## MnBi2Te4, neutral Te vacancy (next to 3 Mn) in a sheet, under +0.8% of biaxial strain in its plane, 28-atom cell
DFT (PBEsol) results
remark: doubtful
work function: 4.01 eV

## Si2CGe (P3m1), (11-20) surface, 8.5 Å film
DFT (PBEsol) results
work function: 4.38 eV

## CaN2, film, in (100) orientation,, thickness: approx. 9 Å
DFT-LDA results
work function: 2.42 eV

## (100)-oriented MnP-type IrSi surface, 5.5 Å slab
DFT (PBE) results
work function: 5.16 eV
experimental value: IrSi (Pnma): work function 5.08 eV (photoemission in UHV)

## Ag, film, in (001) orientation,, thickness of about 10 Å, with substitution of the outermost Ag by Cu
DFT (PBE) results
work function: 4.32 eV

## (10-10)-oriented AgAu surface (R-3m), 4.2 Å slab
DFT (PBEsol) results
work function: 4.80 eV

## (100)-oriented C49 TiSi2 surface, 7.0 Å slab
r2SCAN meta-GGA results
work function: 4.35 eV
experimental value: TiSi2 (Fddd): work function 4 eV

## (001)-oriented TiZr2N3 surface (I4/mmm), 13.5 Å slab
r2SCAN+rVV10 results
work function: 2.13 eV

## α-NiS (P63/mmc), (11-20) surface, 5.1 Å film
DFT (PBE) results
work function: 4.94 eV

## TaSn2S3Se3 (Cm), sheet, 2 layers
DFT-LDA results
remark: doubtful
work function: 5.66 eV

## MnPtSb (F-43m), (110) surface, 11.0 Å film
DFT (PBE) results
work function: 4.55 eV

## (010)-oriented TiZrHfN3 surface (Imm2), 8.9 Å slab
r2SCAN+SOC results
work function: 2.15 eV

## Cd3SSe2 (Immm), (001) surface, 11.8 Å film
TPSS results
work function: 4.99 eV

## (100)-oriented NbTi5N6 surface (C2/m), 4.5 Å slab
DFT (PBEsol) results
work function: 3.34 eV

## WGeSi, film, in (100) orientation,, thickness of about 8 Å, with substitution of the outermost Ge by Ta
DFT (PBE) results
work function: 4.40 eV

## (001)-oriented CuNi surface (C2/m), 4.2 Å slab
r2SCAN+rVV10 results
work function: 4.73 eV

## Cu, (001) film, about 14 Å thick
DFT (PBEsol) results
work function: 4.66 eV

## (001)-oriented Al2Ni surface (Immm), 16.0 Å slab
r2SCAN meta-GGA results
work function: 4.14 eV

## SbP (Aem2), sheet, 4 layers
DFT-LDA results
remark: doubtful
work function: 4.18 eV

## (110)-oriented rock-salt CdO surface, 6.7 Å slab
DFT (PBEsol) results
work function: 5.03 eV

## (100)-oriented epsilon-SnCu3 surface (Pmmn), 4.3 Å slab
DFT-LDA results
work function: 4.82 eV

## (001)-oriented Pd4Se surface (P-421c), 8.5 Å slab
DFT (PBEsol) results
work function: 4.83 eV

## SnTaS4 (P2/m), atomically thin sheet, layer count 2
optB88-vdW results
work function: 5.92 eV

## (100)-oriented Al8Co3 surface (C2/m), 12.1 Å slab
DFT-LDA results
work function: 4.21 eV